First-principles data

In3GaN3As (Pm), -3.6% uniaxial strain along [100], other dimensions held
functional: r²SCAN
theoretical bandgap energy: 0.0 eV

rhombohedral AlB₅N₆ (R3), 6 GPa
functional: mBJ
theoretical bandgap energy: 6.7 eV

trigonal CdPbSe₂ (P3m1)
functional: r²SCAN
theoretical bandgap energy: 1.2 eV

tetragonal Al₃AuLa (I4mm), 6 GPa
functional: r²SCAN+rVV10
theoretical bandgap energy: 0.0 eV
measured: Al3AuLa (I4mm) at ambient pressure: band gap 0 eV (a metal, no gap)

orthorhombic ordered NaTa₀.₅Nb₀.₅O₃ (Amm2), +2.4% strain along the [010] axis, no transverse cell relaxation
functional: HSE06@PBE
theoretical bandgap energy: 4.2 eV

orthorhombic CSi₂O₆ (C222), 2 GPa
functional: r²SCAN
theoretical bandgap energy: 6.7 eV

cubic KCl (F4̄3m)
functional: GGA-PBE
theoretical bandgap energy: 4.7 eV
measured: KCl (phase not stated): band gap 8.5 eV (approximate, exciton absorption not clearly separated, optical absorption)

monoclinic Ti₂TaHf₃N₆ (C2/m), -4.5% (001) biaxial strain
functional: r²SCAN
theoretical bandgap energy: 0.0 eV

monoclinic ordered CdS₀.₇₅Se₀.₂₅ (Pm)
functional: rVV10
theoretical bandgap energy: 0.7 eV

CuGeAl2S5 (P3m1)
functional: SCAN
theoretical bandgap energy: 0.0 eV

rock salt NaF
functional: DFT-LDA
theoretical bandgap energy: 6.3 eV
measured: band gap 11.5 eV

In2GaAl5N8 (P3m1)
functional: LAK
theoretical bandgap energy: 1.6 eV